Calculated properties

LiC3O3N3H3Cl in R3m, rhombohedral by hybrid DFT (HSE06) → calculated least direct gap 6.45 eV
MnSiB in P21/m by DFT (r2SCAN) → shear modulus 160 GPa, Young's modulus 382 GPa
W2B (tungsten boride) in I4/mcm, tetragonal, (103) surface by DFT (r2SCAN) → surface energy 3.5 J/m²
Li2Sc(HPO4)(PO4) in P21 by hybrid DFT (HSE06) → calculated band gap 7.0 eV
ZrV6P4 in P-6m2 by DFT (r2SCAN) → volume 14 Å³ per atom
Ba-Sn compound Ba3Sn2 in P43212, tetragonal, (101) surface by DFT (r2SCAN) → surface energy 0.6 J/m²
BiInO4 in P2/c by hybrid DFT (HSE06) → calculated least direct gap 1.15 eV, calculated band gap with spin-orbit coupling 1.20 eV
monteponite (CdO) by hybrid DFT (HSE06) → Young's modulus in HSE06 143 GPa, shear modulus 53.3 GPa, bulk modulus 145 GPa, shear modulus of the softest plane and direction 48.3 GPa, ratio of bulk to shear modulus 2.72 [observed: bulk modulus = 140 GPa]
RbKS (rubidium potassium sulfide) in Pnma, orthorhombic, (001) surface by DFT (r2SCAN) → surface energy 0.3 J/m²
Ba2B10O17 in P-1, triclinic by DFT (r2SCAN) → volume 11 Å³ per atom [observed: volume = 10.64 Å³/atom (296 K, diffraction)]
Ti-Zn-In compound TiZn2In in P4/mmm, tetragonal by DFT (r2SCAN) → bulk modulus 104 GPa
Ti2AlC MAX phase by DFT (r2SCAN) → net moment 0.0 μB per atom
TiCrAs (titanium chromium arsenide) in P-62m, hexagonal, (10-11) surface by DFT (r2SCAN) → surface energy 1.6 J/m²
Ti-Cr-Rh compound Ti2CrRh in P4/mmm, tetragonal, (111) surface by DFT (r2SCAN) → work function 4.0 eV
MgSiAsP in Cc by r²SCAN+rVV10 → net moment 0.0 μB per atom
LiSi2N3 in Cmc21, orthorhombic by diffusion Monte Carlo on cohesion (with LDA's fixed nodes, against r²SCAN) → correction by diffusion Monte Carlo to the cohesive energy 0.06 eV per atom